First-principles data

We ran DFT (PBEsol) on a (100)-oriented surface of Ti2NiSn (Ama2, #40) (6.8-Å-thick slab) and found that its workfunction is 4.2 eV.
When a (11-20)-oriented surface of CuInSSe (P3m1, #156) (4.0-Å-thick slab) is calculated with DFT (PBE) (remark: doubtful: it includes the strain energy of another functional's geometry), the surface energy γ is 0.2 J/m2.
We ran DFT (PBE) on a (11-20)-oriented surface of Nb4C3 (R-3m, #166) (6.2-Å-thick slab) (remark: doubtful: it includes the strain energy of another functional's geometry) and found that its surface energy γ is 3.1 J/m2.
We ran PW91 on a (001)-oriented surface of TiNbCu2 (P2/m, #10) (8.8-Å-thick slab) and found that its workfunction is 4.5 eV.
We ran DFT (PBEsol) on 4H-germanium and found that its cell parameter a is 4.017 Å and its lattice parameter c is 13.16 Å. In the lab, it shows a = 3.99, c = 13.107 Å (4-layer polytype, powder X-ray diffraction refinement).
When a neutral H interstitial defect in TiHfCN (P4/mmm, #123) (32-atom supercell, elemental reference states) is calculated with DFT (PBEsol), the energy of formation is 1.3 eV.
When the neutral Pd vacancy in LaPd2Ge2 (I4/mmm, #139) (25-atom supercell, elemental reference states) is calculated with SevenNet-l3i5 (machine-learned potential), the energy of formation is 1.3 eV.
We ran r2SCAN+rVV10 on CaCl2-type germanium dioxide (with -1% equibiaxial strain applied parallel to (100)) and found that its theoretical widest band gap in the vicinity of the Fermi level is 2.408 eV and its theoretical E_gap (HOMO-LUMO) is 2.408 eV. In the lab, unstrained GeO2 (amorphous) shows an optical gap of 5.6 eV (absorption edge, fused glass).
When the neutral C vacancy in α-cristobalite-like carbon dioxide (P41212, #92) (24-site supercell) is calculated with DFT (PBEsol), the cell spin magnetic moment is 3.999 Bohr magnetons and the maximum site-projected spin moment is 0.720 Bohr magnetons.
When Hf2Zr2TiAlN6 (C2, #5) is calculated with SevenNet-0 (machine-learned potential), the bulk modulus B is 266 GPa.
When substitutional P on the O site in a sheet of tin dioxide (SnO2) (doped with 4.17% phosphorus) is calculated with DFT (r2SCAN) (remark: doubtful), the E_vac − E_CBM is 6.6 eV.
When a (0001)-oriented surface of ilmenite zinc metastannate (19.1-Å-thick slab) is calculated with PBEsol+D3(BJ), the theoretical Eg^dir is 1.545 eV. In experiments on bulk ZnSnO3 (R-3), the optical gap is 3.7 eV (at an unstated temperature, by optical absorption).
When W3ReS6Se2 (Cm) is calculated with PBE+D3(BJ), the formation energy is -0.7 eV/atom.
We ran DFT (PBEsol) on a (110)-oriented surface of cesium sodium indium chloride (Cs2NaInCl6) (Fm-3m, #225) (7.4-Å-thick slab) and found that its theoretical band gap is 3.3 eV. When bulk Cs2NaInCl6 (Fm-3m) is measured, the optical gap is 4.9 eV (powder, UV-vis absorption).
When substitutional Si on the Ga site in In2GaTe2Se (P3m1, #156) (1 out of 4) is calculated with DFT (PBEsol), the average DOS within approximately ±0.4 eV of the Fermi level is 0.417 states/eV per atom.
When a (11-20)-oriented surface of NaSbTe2 (R-3m, #166) (10.9-Å-thick slab) is calculated with DFT (LDA), the theoretical band gap is 0.5 eV. As measured, bulk NaSbTe2 (alloy, Fm-3m) has a band gap of 0.47 eV.